With HSE06, we obtain for HgCd2ZnS3Se in Pm, #6 a formation energy of -0.7 eV per atom.
Calculations on ordered PbSe0.5Te0.5 in P4/nmm, #129 (+2.4% (001) biaxial strain, out-of-plane dimension fixed) with HSE06 yield a theoretical band gap of 1.0 eV. Experiment gives unstrained PbSe0.5Te0.5 (alloy, Fm-3m) a band gap of 0.3 eV (300 K, optical gap).
With rVV10, we obtain for PtZrS2Te2 in P3m1, #156 (remark: without LO-TO splitting) a highest zone-center phonon frequency of 286 cm⁻¹.
Calculations on WV3Si2 in Fmm2, #42 with r2SCAN+SOC yield a volume of 13 Å³ per atom.
Calculations on Cd2Cu2Ba2S5 in C2/m, #12 ([001] axis strained uniaxially by +2%) with PBEsol (remark: doubtful) yield a static dielectric constant of 17.
With AM05, we obtain for B2 CoAl in Pm-3m (+3% biaxial strain in the (111) plane) (remark: without LO-TO splitting) a highest zone-center phonon frequency of 358 cm⁻¹.
With HSE06, we obtain for Ir4As4TeSe3 in R3, #146 (remark: without LO-TO splitting) a highest zone-center phonon frequency of 283 cm⁻¹.
With r2SCAN, we obtain for Zn3MoTi2 in P4/mmm, #123 a volume of 15 Å³ per atom.